{"compound": "CaWO3", "space_group": "Pm-3m", "method": "r2SCAN meta-GGA", "bulk modulus [GPa]": 216}
{"compound": "CrFeAs2", "space_group": "P-3m1, trigonal", "method": "DFT (PBEsol)", "formation energy [eV/atom]": -0.2}
{"compound": "wurtzite CdTe", "space_group": "P63mc", "method": "DFT (PBE)", "shear modulus (Hill average) [GPa]": 12.62, "Young's modulus (Hill average) [GPa]": 34.10, "elastic constant C11 [GPa]": 55.81, "elastic constant C12 [GPa]": 32.15, "elastic constant C13 [GPa]": 26.59, "measured": "CdTe (F-43m): shear modulus 14 GPa (polycrystal, 298 K); CdTe (zincblende, F-43m): Young's modulus 37 GPa"}
{"compound": "PtTi3SiGe3", "space_group": "Pm, monoclinic", "system": "using the PtNi3SiGe3 cell parameters", "method": "DFT (PBEsol)", "density of states within about 0.2 eV of the Fermi level [states/eV per atom]": 0.721}
{"compound": "MoNbS2Se2", "space_group": "P3m1, trigonal", "method": "vdW-DF-cx", "density of states within about 0.2 eV of the Fermi level [states/eV per atom]": 0.469}
{"compound": "Pt3Ni3Ge2Si", "space_group": "Pm, monoclinic", "system": "biaxially strained by -4.5% in the (001) plane, cell otherwise fixed", "method": "r2SCAN meta-GGA", "density of states within about 0.2 eV of the Fermi level [states/eV per atom]": 0.215}
{"compound": "TiCoAl2", "space_group": "P4/mmm, tetragonal", "method": "PET-OMat-S (machine-learned potential)", "remark": "without LO-TO splitting", "highest zone-center phonon frequency [cm-1]": 395}
{"compound": "CaNi2Pb2O7", "space_group": "Cmc21, orthorhombic", "method": "PBE+U", "lattice constant a [Å]": 19.41, "lattice constant b [Å]": 5.522, "lattice constant c [Å]": 5.695}
{"compound": "Li3In", "space_group": "I4/mmm, tetragonal", "method": "DFT (PBEsol)", "lowest optical phonon at the zone centre (negative if imaginary) [cm⁻¹]": 156.6}
{"compound": "CaMnSO2", "space_group": "P4/mmm", "method": "MACE-MPA-0 (machine-learned potential)", "volume [Å³/atom]": 15}
{"compound": "Ge3Si3N8", "space_group": "C2, monoclinic", "method": "DFT (PBEsol)", "shortest distance from Ge to its first shell of neighbours [Å]": 1.834, "longest distance from Ge to its first shell of neighbours [Å]": 1.864}
{"compound": "AsSbSTe2", "system": "ultrathin sheet", "method": "DFT (PBEsol)", "lattice constant a [Å]": 3.998, "mean distance to the nearest neighbour [Å]": 2.783, "height between the outermost atoms [Å]": 6.877, "shortest distance from S to its first shell of neighbours [Å]": 2.671, "longest distance from S to its first shell of neighbours [Å]": 2.671}
{"compound": "ZrHfS2Se2", "system": "ultrathin sheet, using the ZrPtS2Se2 cell parameters", "method": "DFT (PBEsol)", "electron affinity [eV]": 5.3}
{"compound": "NbTi3O8", "space_group": "C2/m, monoclinic", "system": "-2.4% (001) biaxial strain", "method": "DFT (PBE)", "net magnetic moment [μB/atom]": 0.0}
{"compound": "β-indium(III) selenide", "space_group": "R-3m, rhombohedral", "system": "using the Sb2Se3 cell parameters", "method": "LDA (VWN)", "remark": "doubtful", "density of states within about 0.2 eV of the Fermi level [states/eV per atom]": 0.109}
{"compound": "trigonal tellurium", "space_group": "P3121, trigonal", "system": "under uniaxial strain of +3% in the [1-100] direction, other dimensions fixed", "method": "SevenNet-l3i5+D3(BJ) (machine-learned potential)", "remark": "without LO-TO splitting", "highest zone-center phonon frequency [cm-1]": 106, "measured": "unstrained Te (crystalline tellurium, P3121): highest zone-centre phonon 142 cm⁻¹ (Raman scattering)"}
{"compound": "Li2ScTaS4", "space_group": "P2/m", "system": "+3% uniaxial strain along [010], other dimensions held", "method": "PET-MAD-S 1.6 (machine-learned potential)", "energy relative to the unstrained cell [meV/atom]": 6.790, "uniaxial stress, positive in tension [GPa]": 4.218}
{"compound": "SiGeC4P8", "space_group": "P-43m", "method": "PBEsol+D3(BJ)", "density of states within about 0.4 eV of the Fermi level [states/eV per atom]": 0.584}
{"compound": "InGaN2", "space_group": "Pmn21, orthorhombic", "method": "DFT (PBEsol)", "remark": "doubtful", "hole mass (harmonic mean over directions) [m_e]": 0.127}
{"compound": "CaMg2Sb2", "space_group": "P-3m1, trigonal", "method": "PET-OMat-S (machine-learned potential)", "volume [Å³/atom]": 29, "measured": "volume 28.51 Å³/atom (diffraction)"}
{"compound": "PbCdSeTe", "space_group": "R3m, rhombohedral", "system": "at 6 GPa", "method": "HSE06 hybrid DFT", "theoretical band gap [eV]": 0.2}
{"compound": "In3Al3PAs5", "space_group": "Cm, monoclinic", "system": "uniaxial strain ∥ [001]: -3%", "method": "DFT (PBEsol)", "lattice constant a [Å]": 18.23, "lattice constant b [Å]": 4.142, "lattice constant c [Å]": 8.011, "density [g/cm³]": 4.676, "mean distance to the nearest neighbour [Å]": 2.474, "shortest distance from In to its first shell of neighbours [Å]": 2.561}
{"compound": "SnPb3Se2Te2", "space_group": "Pm, monoclinic", "method": "PBE0@PBE", "remark": "doubtful: the step to a band edge, which was taken from another method's bands, may not hold here", "theoretical smallest direct gap [eV]": 1.133}
{"compound": "HgZn3S3Se", "space_group": "P3m1, trigonal", "method": "DFT (PBE)", "remark": "without LO-TO splitting", "highest zone-center phonon frequency [cm-1]": 317}